DFT results

PbS2 in I4/mcm (keeping the PbSe2 lattice) was studied in r2SCAN, where its calculated minimum direct band gap equals 0.847 eV.

Sr2HfAlO6 in Fm-3m was studied in PET-OMAD-S (machine-learned potential), where its arithmetic mean of the Voigt and Reuss shear moduli equals 80.18 GPa, its E_Hill equals 206.3 GPa, its c11 equals 292.6 GPa, its c12 equals 95.51 GPa, its c44 equals 69.84 GPa and its Voigt-Reuss-Hill Poisson ratio ν_VRH equals 0.287.

RbKCd2Cl4Br2 in I4/mmm was studied in AM05 (remark: doubtful: the cell and its end members may not have kept one structure), where its alloy formation enthalpy from the P4/mmm parent compounds KCdCl2Br and RbCdCl2Br equals 0.113 meV atom⁻¹.

Within OFR2, LaRh2PtB in P4/mmm is found to have a calculated bandgap of 0.00 eV.

Ag2SiTe3 in Cmc2_1 was studied in PET-OMat-S (machine-learned potential), where its compression modulus equals 38 GPa.

Within LDA, Ca3AlN3 in P4/mmm ([001] axis strained uniaxially by +1%) is found to have a density of states N(E) averaged over approximately EF ± 0.2 eV of 0.272 states/eV per atom.

InGa5As3Sb3 in P3m1 (biaxially strained by +2.4% in the (0001) plane, cell otherwise fixed) was studied in PBEsol, where its min. optical phonon freq. at Γ (imag. as negative) equals 30.19 1/cm.

Within PET-MAD-S 1.6 (machine-learned potential), NaLiSnF6 in P312 is found to have a compression modulus of 55 GPa.

Within HSE06, PdPtZn10 in C2/m (remark: without LO-TO splitting) is found to have a highest-frequency Γ mode without LO–TO splitting of 207 1/cm.

Within r2SCAN, antiperovskite Ca3SnO in Pm-3m ((110) plane strained biaxially by +2.25%) is found to have a strain energy of 9.918 meV atom⁻¹ and a direction-averaged in-plane stress σip (positive for tension) of 3.031 GPa.

Ba6InGaO10 in I-42m was studied in LAK, where its density of states N(E) averaged over approximately EF ± 0.4 eV equals 1.085 states/eV per atom.

RbCu2VS4 in Ama2 ([100]–[010] shear strain: +6.75%) was studied in MACE-MPA-0 (machine-learned potential) (remark: without LO-TO splitting), where its highest-frequency Γ mode without LO–TO splitting equals 440 1/cm.

Within HSE06, Zr6WPt in I4/mmm (pressure: 4.5 GPa) is found to have an atomic volume of 19.9 Å³ per atom.

ZrPt2 in Immm was studied in HSE06, where its calculated bandgap equals 0.00 eV.

Within PBEsol, wurtzite CdSe in P6_3mc ((0001) plane strained biaxially by -1.5%) is found to have an atomic volume of 27.6 Å³ per atom. As measured, unstrained CdSe (P63mc) has a volume of 28.05 Å³/atom (diffraction).

La2In3Sn in Cm was studied in PBEsol, where its longitudinal sound speed in the polycrystalline material equals 3.730 km/s, its aggregate shear-wave velocity VS equals 2.102 km/s and its elastic Debye temperature θD equals 230.9 K.